DFT-r2SCAN run on ordered BeSiAs0.5P1.5 [C2] finished: conduction-band effective mass = 0.35 mₑ
DFT-HSE06 run on ordered In0.25Al0.75P [Amm2] finished: calculated electronic band gap = 2.08 eV
DFT-HSE06 run on MgAgVO4 [I-4] finished: calculated E_g^dir = 4.047 eV, direction-averaged hole mass m_h (harmonic mean) = 2.076 mₑ
vdW-DF run on CaMg2AsSb [P3m1] finished: atomic volume = 27.3 A^3/atom
DFT (LDA) run on WRu2Ni [I4/mmm], in the unit cell of WCo2Ni finished: net magnetization = 0.00 μ_B/atom
r2SCAN+rVV10 run on scandium(III) selenide (Sc2Se3) [Pnma] finished: conduction-band effective mass = 0.56 mₑ
SevenNet-l3i5 (machine-learned potential) run on Mo2Co3Cu [R-3m] finished: C44 = 92.57 GPa, Poisson's ratio from the Hill-averaged bulk and shear moduli = 0.313, polycrystalline longitudinal sound velocity = 6.246 km s⁻¹, polycrystalline shear wave velocity = 3.260 km s⁻¹, Debye temperature (elastic) = 471.0 K
DFT-r2SCAN run on LaMg4Ge3 [P4/mmm] finished: N(E) within ~0.2 eV of E_F = 0.326 states/eV per atom, Voigt–Reuss–Hill shear modulus = 34.60 GPa, Hill Young's modulus E_H = 87.37 GPa, C11 = 125.0 GPa, C12 = 21.89 GPa, C13 = 39.39 GPa
DFT (LDA) run on AgCu2AuSn2 [I4mm] finished: N(E) within ~0.2 eV of E_F = 0.310 states/eV per atom
PET-OMat-S (machine-learned potential) run on ScPd2CuGa2 [P-3m1] finished: formation energy per atom = -0.60 eV per atom
DFT-PBEsol run on Ca2Au3Si [R-3m] finished: lowest q = 0 optical phonon frequency ν_opt (minus sign if imaginary) = 45.84 cm-1
HSE12s run on Sc3WZn2 [P4/mmm] (remark: doubtful: it relaxed to a cell whose proportions differ from the given one's by over 8%) finished: atomic volume = 18.9 A^3/atom
DFT-PBEsol run on ScZrRhCu [F-43m], at 6 GPa finished: calculated electronic band gap = 0.00 eV
PET-MAD-S 1.6 (machine-learned potential) run on HgPbF6 [R-3] finished: atomic volume = 16.1 A^3/atom
DFT-PBEsol run on Ag2GeS3 [Cc], (010) plane strained biaxially by +0.5% finished: lowest q = 0 optical phonon frequency ν_opt (minus sign if imaginary) = 24.87 cm-1
DFT-PBEsol run on Co2PdNi3As3 [Amm2] finished: N(E) within ~0.4 eV of E_F = 0.478 states/eV per atom, Voigt–Reuss–Hill shear modulus = 55.23 GPa, Hill Young's modulus E_H = 151.5 GPa, highest Gamma-point phonon wavenumber of the calculated cell = 317.0 cm-1, formation energy referenced to the P-62m phases of CoNiAs and PdNiAs = -4.969 meV/atom, Poisson's ratio from the Hill-averaged bulk and shear moduli = 0.372
PET-OMat-S (machine-learned potential) run on CoCu5 [P4/mmm], uniaxial strain ε = +2.25% along [001] finished: lowest q = 0 optical phonon frequency ν_opt (minus sign if imaginary) = 80.38 cm-1
DFT-HSE06 run on InAl2Sb3 [I-4m2] finished: calculated electronic band gap = 1.49 eV
DFT-HSE06 run on LuCuSSe [P3m1] finished: calculated electronic band gap = 2.29 eV
RPA@r2SCAN run on Sr2ScSbO6 [I4/m] finished: formation energy per atom = -3.00 eV per atom
DFT-r2SCAN run on K5AuO2Te [P4/mmm] finished: conduction-band effective mass = 0.91 mₑ
DFT-r2SCAN run on Mg2Hg4TeSSe4 [C2/m] finished: formation energy per atom = -0.49 eV per atom
DFT-PBEsol run on Li2Ga [Cmcm] finished: N(E) within ~0.2 eV of E_F = 0.237 states/eV per atom
GW (G₀W₀@r2SCAN) run on barium metaniobate (BaNb2O6) [C2/m], -2.4% strain along [001], no Poisson relaxation finished: calculated E_g^dir = 5.546 eV [experiment: unstrained BaNb2O6 (C2221): band gap = 3.77 eV (powder, diffuse reflectance)]
DFT-PBEsol run on Sc2Mn2Al [Immm] finished: density ρ = 4.696 g/cc, mean NN distance = 2.438 Å, length of lattice vector a = 4.140 Å, cell length b = 4.905 Å, unit-cell edge length c = 7.898 Å, average distance from the Mn site to its 10 nearest neighbors = 2.665 Å
PBEsol+SOC run on ordered Zr0.5Ti0.5As [P63mc] finished: N(E) within ~0.2 eV of E_F = 0.399 states/eV per atom
DFT-r2SCAN run on Ca3SnF2 [Cmcm], (001) plane strained biaxially by +0.8% finished: lowest q = 0 optical phonon frequency ν_opt (minus sign if imaginary) = 53.86 cm-1, mean clamped-ion dielectric constant = 9.129, directionally averaged long-wavelength refractive index = 3.021
PBEsol+SOC run on Na2InRhCl6 [R3] finished: maximum spin magnetic moment on a single atom = 1.604 μ_B, maximum absolute local orbital moment = 0.280 μ_B
DFT-HSE06 run on In2S2Se [Imm2] finished: calculated electronic band gap = 1.21 eV
DFT-PBEsol run on LiLu2AuO2Te2 [P-4m2] finished: Voigt–Reuss–Hill shear modulus = 36.23 GPa, Hill Young's modulus E_H = 94.04 GPa, C11 = 149.2 GPa, C12 = 51.07 GPa, C13 = 48.74 GPa
vdW-DF2 run on chalcopyrite zinc silicon phosphide [I-42d], uniaxial strain ε = -2% along [110] finished: atomic volume = 20.3 A^3/atom
DFT-PBEsol run on YSc2In2N5 [I4/mmm] finished: B_0 = 183 GPa